Calculated properties

LaZr2Ga2 (Fmmm) by PET-OMAD-S (machine-learned potential) → mean atomic volume 22.7 Å³ per atom
rhombohedral graphite (C) (R-3m), -0.8% biaxial strain in the (0001) plane by LDA → mean atomic volume 8.5 Å³ per atom; vs measured: unstrained C (R-3m): volume = 8.74 Å³/atom (diffraction)
barium arsenide (Ba3As2) (P-3m1) by r²SCAN → mean atomic volume 38.6 Å³ per atom
Cd3Hg2S5 (R3m) by r2SCAN+D3(BJ) → mean atomic volume 25.3 Å³ per atom
MoVFeAl (P4mm) by PBEsol → mean atomic volume 13.4 Å³ per atom
4H hexagonal Ag, uniaxial strain ε = -2.4% along [11-20] by r2SCAN+D3(BJ) → mean atomic volume 16.8 Å³ per atom; vs measured: unstrained Ag (P63/mmc): volume = 18.04 Å³/atom (diffraction)
ordered Mg0.875Zn0.125O (R-3m) by PBEsol → mean atomic volume 9.4 Å³ per atom
cobalt nickel gallium germanide (Co3NiGa4Ge4) (I-42m) by PET-OMat-S (machine-learned potential) (remark: not the ground state) → mean atomic volume 14.7 Å³ per atom
Ta4Nb3 intermetallic (P6/mmm), -3.6% equibiaxial strain in (0001) by r2SCAN-L → mean atomic volume 17.8 Å³ per atom
hafnium sulfide (HfS) (I4_1md) by AM05 → mean atomic volume 16.5 Å³ per atom
Ga5N4As (Imm2) by GFN1-xTB (tight binding) → mean atomic volume 14.7 Å³ per atom
SnGeSi (C2/m), -1.6% biaxial strain in the (100) plane by HSE06 → mean atomic volume 24.8 Å³ per atom
Cs3H2F (Immm) by r²SCAN → mean atomic volume 30.2 Å³ per atom
B7N5P2 (I-4m2) by MACE-MPA-0 (machine-learned potential) (remark: doubtful: it relaxed to a cell whose proportions differ from the given one's by over 8%) → mean atomic volume 7.4 Å³ per atom
β-Mg2V2O7 by PBEsol → mean atomic volume 12.1 Å³ per atom; vs measured: volume = 12.13 Å³/atom (diffraction)
γ-TiCu (P4/nmm) by r²SCAN → mean atomic volume 14.1 Å³ per atom; vs measured: volume = 14.22 Å³/atom (diffraction)
ordered Cs0.5Rb0.5Br (P-6m2), superlattice period 1 + 1 by WC → mean atomic volume 43.3 Å³ per atom
inverse Heusler Mn2FeGa (F-43m) by HSE06 (remark: doubtful) → mean atomic volume 15.4 Å³ per atom
zinc-blende AlAs (F-43m) by LDA → mean atomic volume 22.4 Å³ per atom; vs measured: volume = 22.67 Å³/atom (diffraction)
SrCa2O3 (P-3m1) by PET-OMat-S (machine-learned potential) → mean atomic volume 15.3 Å³ per atom
Ti2Si2TeSe (P4mm) by PET-MAD-S 1.6 (machine-learned potential) (remark: doubtful: it relaxed to a cell whose proportions differ from the given one's by over 8%) → mean atomic volume 19.0 Å³ per atom
cadmium phosphide (CdP2) (P-3m1) by rVV10 → mean atomic volume 23.2 Å³ per atom; vs measured: CdP2 (Pna21): volume = 23.07 Å³/atom (diffraction)
Ti5MoAl2C4 (P-3m1) by HISS → mean atomic volume 12.3 Å³ per atom
TiNbO4 (I-4m2), -1% uniaxial strain along [001] by SevenNet-0 (machine-learned potential) → mean atomic volume 12.6 Å³ per atom